Computed values

When UReB4 [P2/m, no. 10] is calculated with r²SCAN, the largest atom-resolved magnetic moment is 1.62 μB, the saturation magnetisation μ_0M_s is 0.00 T, the absolute DOS spin polarization at E_F is 0.00 % and the E(lowest non-FM order) − E(FM) is -29 meV per magnetic atom. We ran r2SCAN+rVV10 on Ca2CuCl5 [P-1, no. 2] and found that its ρ_calc is 2.67 g/cm^3, its energy relative to the most stable decomposition products is 42 meV/atom and its cohesive energy E_c is 4.11 eV per atom. When the (201) surface of LaGa6 [C2/m] is calculated with r²SCAN, the workfunction is 4.0 eV. When rock-salt yttrium monoselenide is calculated with r²SCAN, the mean atomic volume is 24 Å³/atom. Experiment gives it a volume of 23.76 Å³/atom (diffraction).